First-principles data

crystal; space group; theory; result; expt.
CsRbSiSe2S; C2/m; r2SCAN+rVV10 shifted to the HSE06 gap; "refractive index nb at 589 nm 1.93; principal index of refraction at λ = 589 nm with vibration direction 60° from c 2.06; refractive index at 589 nm for light polarized at 23° to a 2.10"; -
MgPb₂SrCl₈; P2/m, monoclinic; r2SCAN+rVV10 shifted to the HSE06 gap; "principal index of refraction at λ = 589 nm with vibration direction 23° from c 1.90; refractive index at 589 nm for light polarized at 24° to a 1.91; refractive index nb at 589 nm 1.93"; -
Ni(OH)2; P-3m1; r2SCAN+U+rVV10 shifted to the HSE06 gap; "refractive index perpendicular to the c axis at 589 nm 1.78; c-axis refractive index at 589 nm 1.77"; refractive index 1.759 (at 589 nm, in the basal plane, immersion), refractive index 1.76 (theophrastite, at 589 nm, along c, approximate)
RbLiZnBr4; P21/m; r2SCAN+rVV10 shifted to the HSE06 gap; "refractive index nb at 589 nm 1.78; principal index of refraction at λ = 589 nm with vibration direction 15° from c 1.78; refractive index at 589 nm for light polarized at 31° to a 1.81"; -
MoN2; P63/mmc; r2SCAN shifted to the HSE06 gap; "refractive index perpendicular to the c axis at 589 nm 4.99; c-axis refractive index at 589 nm 4.02"; -
AgMgAcP₂; P3m1, trigonal; r2SCAN shifted to the HSE06 gap; "refractive index perpendicular to the c axis at 589 nm 4.20; c-axis refractive index at 589 nm 4.19"; -
Ba2WO5; Pnma; r2SCAN shifted to the HSE06 gap; "refractive index along the a axis at 589 nm 2.10; refractive index nb at 589 nm 2.14; c-axis refractive index at 589 nm 2.13"; -
CrBiO₃; P2₁/c, monoclinic; r2SCAN+U shifted to the HSE06 gap; "principal index of refraction at λ = 589 nm with vibration direction 36° from c 2.51; refractive index nb at 589 nm 2.55; refractive index at 589 nm for light polarized at 50° to a 2.59"; -
Y₄Te₃Se₄; C2/m, monoclinic; r2SCAN+rVV10 shifted to the HSE06 gap; "refractive index nb at 589 nm 2.98; refractive index at 589 nm for light polarized at 52° to a 3.03; principal index of refraction at λ = 589 nm with vibration direction 37° from c 3.41"; -
Na4DyEr3Se8; R-3m; r2SCAN+rVV10 shifted to the HSE06 gap; "refractive index perpendicular to the c axis at 589 nm 2.58; c-axis refractive index at 589 nm 2.40"; -
MnMg₂YH₈; P3̄m1, trigonal; r2SCAN shifted to the HSE06 gap; "refractive index perpendicular to the c axis at 589 nm 2.43; c-axis refractive index at 589 nm 2.64"; -
CH₂N₅Rb; Pnma, orthorhombic; r2SCAN+rVV10 shifted to the HSE06 gap; "refractive index along the a axis at 589 nm 1.51; refractive index nb at 589 nm 1.78; c-axis refractive index at 589 nm 1.79"; -